Cr₅B₃ (I4/mcm) by r2SCAN+D4 => cell volume per atom 9 Å³ per atom [expt.: volume = 9.91 Å³/atom (diffraction)]